DFT results

Compound, Symmetry, Case, Method, Remark, Bulk modulus [GPa], observed
ZrNi3Ge2Si2, Pm, -, GGA-PBEsol, -, 138, -
VZnCd2Al3, C2/m, -, SevenNet-l3i5 (machine-learned potential), -, 99, -
Co2Pt3, C2/m, -, EAM (force field), -, 259, -
Al2In3N2Sb3, R3m, -, MACE-MPA-0 (machine-learned potential), -, 56, -
KGdSe2, R-3m, -, MACE-MPA-0 (machine-learned potential), -, 32, -
BaSbTe2F, P21/c, -, rVV10, -, 25, -
MnFeNi4, Pmmm, -, MACE-MPA-0 (machine-learned potential), -, 160, -
BiLa, P4/mmm, same cell size and shape as LaSb, r²SCAN, -, 69, "BiLa (rock salt (B1), Fm-3m): bulk modulus = 52 GPa (powder, high-pressure synchrotron XRD)"
Ti2Co8Zn3InGa2, I4/mmm, -, PET-OMat-S (machine-learned potential), -, 165, -
ZnCo2Mn, Fm-3m, -, HSE, doubtful, 75, -
La2Mg2Sb2P, I4/mmm, -, r²SCAN, -, 56, -
ZrGe, P63/mmc, optimized from the NiAs prototype, GGA-PBEsol, -, 113, -